Calculated properties

compound; space group; system; functional; result; observed
CaAg2SiSe4; I222; (100) surface, 7.0 Å film; r²SCAN+D3(BJ); ionization potential 5.70 eV; -
Nb3S4; P-3m1, No. 164; -; GFN1-xTB (tight binding); DOS near EF (about ±0.4 eV) 1.092 states/eV per atom; -
Sb2S3; P-1, No. 2; two-dimensional crystal, 1L; r²SCAN+D3(BJ); average electron effective mass 0.63 mₑ; -
wurtzite HgTe; P63mc, No. 186; -; r2SCAN; average volume per atom 35.6 A^3/atom; HgTe (F-43m): volume 33.85 Å³/atom (diffraction)
Hf3Ge2; P4/mbm, No. 127; substitutional gold on the hafnium site (Au_Hf) (6-fold site), site fraction 1/18; OFR2; DOS near EF (about ±0.4 eV) 0.583 states/eV per atom; -
Ru2AuAl3; P4/mmm, No. 123; (110) surface, film thickness 8.7 Å; PBEsol; workfunction 4.85 eV; -
La2PtAs2; P63/mmc, No. 194; -; PET-OMat-S (machine-learned potential); enthalpy of formation -1.41 eV atom⁻¹; -
LaNiRhSn2; P4/nmm, No. 129; (100) surface, film thickness 4.4 Å; PBEsol; surface energy 1.12 J/m^2; -
LaIrPd; Imma, No. 74; -; BEEF-vdW; average volume per atom 20.0 A^3/atom; -
SrLaAuGe; F-43m, No. 216; substitutional antimony on the germanium site (Sb_Ge), site fraction 1/8; r2SCAN; ΔE_sub -0.77 eV; -
InGaAl2O6; C2/c; (001) surface, 5.2 Å film; SevenNet-l3i5+D3(BJ) (machine-learned potential); surface energy 1.22 J/m^2; -
Ni2AuZn; P4/mmm, No. 123; neutral nickel vacancy (V_Ni), periodic cell with 32 atoms; r2SCAN; "DOS near EF (about ±0.4 eV) 0.740 states/eV per atom; degree of spin polarisation around EF -53.79 %; net spin magnetic moment per cell 5.359 μB; highest spin magnetic moment among all atomic sites 0.620 μB"; -
NbB2; P63/mmc, No. 194; -; PBEsol; average volume per atom 9.7 A^3/atom; -
Ta2Nb5; I4/mmm, No. 139; neutral tantalum vacancy (V_Ta), periodic cell with 35 atoms; GAM; DOS near EF (about ±0.4 eV) 1.365 states/eV per atom; -
hexagonal HoH3O3; -; -; HSE03; total magnetic moment per atom 0.57 μ_B/atom; saturation moment per atom 1.086 μB (single crystal, along c, saturation magnetization in fields up to 14 kG)
ordered Cd0.4Zn0.6Se0.2S0.2Te0.6; Cm, No. 8; -; PBEsol; enthalpy of formation -0.45 eV atom⁻¹; -